Crystal, Space group, Case, experiment, Functional, Volume [Å³/atom]
MnPtNi6, P4/mmm, -, -, PBEsol, 11.2
BaSrCrBiSe6, F-43m, -, -, PBE, 29.1
BaSnO3, R-3c, -, BaSnO3 (Pm-3m): volume = 13.87 Å³/atom (diffraction), SevenNet-l3i5 (machine-learned potential), 14.7
ordered Zr0.75Ti0.25S2, Amm2, at 1.5 GPa, -, PBE, 19.8
rock-salt TaC, Fm-3m, -, volume = 11.04 Å³/atom (diffraction), PBE, 11.2
Nb2MoRu9, P4/mmm, at 4 GPa, -, r²SCAN, 14.2
Bi2Te3, R-3m, -1.2% equibiaxial strain in (0001), unstrained Bi2Te3 (R-3m): volume = 33.87 Å³/atom (diffraction), GFN1-xTB (tight binding), 30.0
Hg6SSe5, P3m1, -, -, LDA, 27.0